lucabindiite (KAs4O6Cl): theory against experiment

Lattice constant a. Calculations give 5.338 Å with DFT (PBE), 5.26 Å with HSE06 hybrid DFT and 5.257 Å with r2SCAN meta-GGA. Measurements give 5.252 Å (X-ray diffraction).

Volume. Calculations give 18.04 Å³/atom with PET-OMAD-S (machine-learned potential), 18.01 Å³/atom with MS2, 17.8 Å³/atom with PET-MAD-S 1.6 (machine-learned potential), 19.06 Å³/atom with PET-OMat-S (machine-learned potential), 17.82 Å³/atom with DFT (PBEsol), 17.15 Å³/atom with HSE06+D3, 17.68 Å³/atom with optB86b-vdW, 17.3 Å³/atom with r²SCAN+rVV10, 17.69 Å³/atom with vdW-DF3-opt2, 18.9 Å³/atom with DFT (PBE), 18.29 Å³/atom with HSE06 hybrid DFT, 16.73 Å³/atom with DFT-LDA, 17.8 Å³/atom with r2SCAN meta-GGA and 17.34 Å³/atom with SCAN+rVV10. Experiment gives 17.68 Å³/atom (diffraction).

Lattice constant c. Calculations give 8.925 Å with r2SCAN meta-GGA, 9.16 Å with HSE06 hybrid DFT and 9.218 Å with DFT (PBE). Measurements give 8.88 Å (diffraction).